DFT results

Crystal, Space group, System, Functional, Remark, Result, expt.
ZrSe2, R-3m, "sheet, 3 layers", r²SCAN+D3(BJ), -, electron affinity 5.3 eV, "ZrSe2 (P-3m1): electron affinity 5.02 eV ((001) face, photoemission threshold minus known band gap)"
Sr3Al2Ge2, Immm, -, HSE06, -, N(E) within ~0.2 eV of E_F 0.227 states/eV per atom, -
Fe3Sn, -, "(10-10) film, about 9 Å thick, with Ga for the outermost Sn", r2SCAN, -, E_vac − E_F 4.7 eV, -
tetragonal Ra2GeO4, I4/mmm, "(001) face, 6.7 Å slab", HSE06, -, nearest-neighbor distance averaged over all atoms 2.161 Å; slab thickness d between the centres of the outermost atoms 3.836 Å; shortest interatomic distance d_min 1.831 Å, -
tetragonal Zn4Cd2SnO8, I4/mmm, -, LDA, doubtful: it includes the strain energy of another functional's geometry, "energy of mixing ΔE_mix (reference states: Cd6SnO8 and Zn6SnO8, both in space group Fm-3m) 78.02 meV atom⁻¹", -
tetragonal CoPtNi2, I4/mmm, -, PET-OMat-S (machine-learned potential), -, volume per atom 12 Å3/atom, -
columbite-type tin dioxide, -, "Ir-on-Sn substitution, 1/8 substitution", DD-RSH-CAM, doubtful, calculated maximum bandgap in the neighbourhood of the Fermi energy 3.402 eV, "SnO2 (Pbcn): band gap 3.74 eV (film, optical transmission)"
orthorhombic SrAu2Ga2, Cmme, "Ge-on-Ga substitution (5-fold site), 1/12 substitution", PBEsol, -, substitutional energy 0.1 eV, -